Crystal	Space group	System	measured	Functional	Volume [A^3/atom]
sodium niobium sulfide NaNbS<sub>2</sub>	No. 187	-	NaNbS2 (P63/mmc): volume = 17.81 Å³/atom (diffraction)	vdW-DF-cx	17.9
intermetallic Ta<sub>8</sub>Re	No. 139	-	-	GGA-PBEsol	17.2
C<sub>6</sub>H<sub>4</sub>ClN<sub>3</sub>	No. 43	-	volume = 11.94 Å³/atom (293 K, diffraction)	HSE06+D3(BJ)	11.5
HgP2	P63/mmc	-	-	r2SCAN+D3(BJ)	22.5
intermetallic Ag<sub>2</sub>Zn<sub>3</sub>In<sub>3</sub>	No. 155	-	-	r²SCAN	19.1
Pb<sub>4</sub>O<sub>2</sub>TeSe	No. 38	-	-	GGA-PBEsol	25.4
intermetallic Fe<sub>2</sub>Co<sub>9</sub>Pd	No. 156	+1% axial strain in the [0001] direction	-	EAM (force field)	11.6
InSbSe3	P3m1	-	-	MACE-MPA-0+D3(BJ) (machine-learned potential)	26.0